First-principles data

Crystal, Symmetry, System, Method, Share of the lattice thermal conductivity that is tunnelling between modes at 300 K by the Boltzmann equation in a learned potential [%], Share of the heat-carrying phonons' scattering that is by four-phonon collisions at 300 K by the Boltzmann equation in a learned potential [%], Free path beyond which half of the heat is carried at 300 K by the Boltzmann equation in a learned potential [nm], Lattice thermal conductivity along a at 300 K by the Boltzmann equation in a learned potential [W/(m K)], Lattice thermal conductivity along b at 300 K by the Boltzmann equation in a learned potential [W/(m K)], Lattice thermal conductivity along c at 300 K by the Boltzmann equation in a learned potential [W/(m K)], experiment
Be₆GeO₈, #216, temperature: 300, "Boltzmann equation in PET-MAD, on a structure that the potential relaxed and DFT didn't", 3.39, 2.4, 44.1, 21.14, 21.14, 21.14, -
NaInSi, F-43m, temperature: 300, "Boltzmann equation in PET-MAD, on a structure that the potential relaxed and DFT didn't", 1.32, 6.5, 43.6, 4.30, 4.30, 4.30, -
KNa₂Ba₄Os₂H₁₅, #164, temperature: 300, "Boltzmann equation in PET-MAD, on a structure that the potential relaxed and DFT didn't", 7.20, 7.5, 21.8, 3.28, 3.28, 1.80, -
RbNa₂LiSc₄Si₈O₂₄, #12, temperature: 300, "Boltzmann equation in PET-MAD, on a structure that the potential relaxed and DFT didn't", 32.10, 8.6, 3.6, 1.61, 2.20, 3.61, -
Mg2MnSiO6, R3, temperature: 300, "Boltzmann equation in PET-OMat, on a structure that the potential relaxed and DFT didn't", 2.19, 3.7, 38.8, 17.84, 17.84, 12.93, -
Ag₂AuRhS₄, #10, temperature: 300, "Boltzmann equation in PET-MAD, on a structure that the potential relaxed and DFT didn't", 1.46, 15.6, 22.2, 5.48, 9.13, 3.47, -
BaNiO3, P63/mmc, "temperature: 300, grain: 50", "Boltzmann equation in PET-MAD, on a structure that the potential relaxed and DFT didn't", 1.00, 11.0, 29.4, 3.50, 3.50, 46.64, -
V4O9, C2221, temperature: 300, "Boltzmann equation in PET-OMat, on a structure that the potential relaxed and DFT didn't", 21.87, 29.7, 8.3, 1.24, 1.77, 2.07, -
sulvanite-type Cu3TaSe4, P-43m, temperature: 300, "Boltzmann equation in PET-MAD, on a structure that the potential relaxed and DFT didn't", 1.61, 16.9, 179.3, 5.77, 5.77, 5.77, -
KNaCaSiS₄, #18, temperature: 300, "Boltzmann equation in PET-MAD, on a structure that the potential relaxed and DFT didn't", 19.63, 11.8, 10.4, 1.30, 1.69, 0.80, -
Bi₄Si₃O₁₂, #220, temperature: 300, "Boltzmann equation in PET-MAD, on a structure that the potential relaxed and DFT didn't", 17.56, 13.4, 58.4, 2.35, 2.35, 2.35, "thermal conductivity = 3.29 W/(m K) (single crystal, 298 K, thermal diffusivity and specific heat)"
Ba6Cu3Sn3SbSe16, R3c, temperature: 300, "Boltzmann equation in PET-MAD, on a structure that the potential relaxed and DFT didn't", 28.73, 6.6, 41.3, 0.60, 0.60, 0.67, -
NaNbO₂, #187, temperature: 300, "Boltzmann equation in PET-MAD, on a structure that the potential relaxed and DFT didn't", 0.35, 7.3, 52.2, 39.67, 39.67, 10.42, -
Co2Mn5O8, P21, temperature: 300, "Boltzmann equation in PET-OMat, on a structure that the potential relaxed and DFT didn't", 11.93, 8.1, 17.7, 3.11, 4.11, 2.72, -
ZnGaON, #156, "temperature: 300, grain: 20", "Boltzmann equation in PET-MAD, on a structure that the potential relaxed and DFT didn't", 0.09, 7.0, 392.1, 77.99, 77.99, 68.23, -
MgCdS2, P3m1, temperature: 300, "Boltzmann equation in PET-MAD, on a structure that the potential relaxed and DFT didn't", 2.40, 16.8, 33.6, 10.89, 10.89, 3.13, -
KSi₂As₃, #15, temperature: 300, "Boltzmann equation in PET-MAD, on a structure that the potential relaxed and DFT didn't", 17.60, 11.7, 17.0, 2.26, 2.28, 0.59, -
NaAlSi7P2, R3m, temperature: 300, "Boltzmann equation in PET-MAD, on a structure that the potential relaxed and DFT didn't", 1.13, 16.0, 30.9, 18.74, 18.74, 1.73, -
Rb₂Si₄O₉, #2, temperature: 300, "Boltzmann equation in PET-MAD, on a structure that the potential relaxed and DFT didn't", 30.65, 16.5, 3.7, 1.49, 1.47, 0.65, -
BaSn₇S₈, #8, temperature: 300, "Boltzmann equation in PET-MAD, on a structure that the potential relaxed and DFT didn't", 20.58, 11.6, 15.1, 1.07, 1.39, 0.53, -
ScSbS3, Pnma, temperature: 300, "Boltzmann equation in PET-MAD, on a structure that the potential relaxed and DFT didn't", 4.63, 7.5, 25.2, 1.38, 7.31, 1.74, -
NaCuO₂, #12, temperature: 300, "Boltzmann equation in PET-MAD, on a structure that the potential relaxed and DFT didn't", 1.50, 13.9, 25.4, 5.93, 35.33, 7.72, -
MgPdO₃, #148, temperature: 300, "Boltzmann equation in PET-MAD, on a structure that the potential relaxed and DFT didn't", 1.17, 4.5, 69.6, 22.40, 22.40, 16.03, -
NaMgAlP₂, #156, temperature: 300, "Boltzmann equation in PET-MAD, on a structure that the potential relaxed and DFT didn't", 1.87, 12.8, 19.4, 7.03, 7.03, 1.68, -
CuBe2AlSe4, I-4, temperature: 300, "Boltzmann equation in PET-MAD, on a structure that the potential relaxed and DFT didn't", 0.79, 9.2, 221.8, 12.96, 12.96, 11.63, -
LaCuO₂, #166, temperature: 300, "Boltzmann equation in PET-MAD, on a structure that the potential relaxed and DFT didn't", 0.84, 19.0, 168.8, 14.15, 14.15, 16.04, -
ordered Ga₀.₂Al₀.₈P, #8, "temperature: 300, grain: 20", "Boltzmann equation in PET-MAD, on a structure that the potential relaxed and DFT didn't", 0.47, 5.9, 332.5, 37.95, 52.30, 34.80, -
Cu₆Cd₃As₄S₁₂, #146, temperature: 300, "Boltzmann equation in PET-MAD, on a structure that the potential relaxed and DFT didn't", 12.24, 12.6, 57.7, 1.68, 1.68, 1.99, -
KInSb₄, #62, temperature: 300, "Boltzmann equation in PET-MAD, on a structure that the potential relaxed and DFT didn't", 6.79, 13.6, 14.6, 0.58, 2.19, 0.48, -
CuRh2ThO6, Cmmm, temperature: 300, "Boltzmann equation in PET-OMat, on a structure that the potential relaxed and DFT didn't", 2.04, 5.6, 57.1, 11.98, 10.91, 14.70, -
CdGa2GeN4, I-42m, temperature: 300, "Boltzmann equation in PET-MAD, on a structure that the potential relaxed and DFT didn't", 0.24, 4.2, 238.1, 45.70, 45.70, 42.66, -
BeSnP2, P-4m2, temperature: 300, "Boltzmann equation in PET-MAD, on a structure that the potential relaxed and DFT didn't", 0.13, 6.7, 189.8, 51.08, 51.08, 29.96, -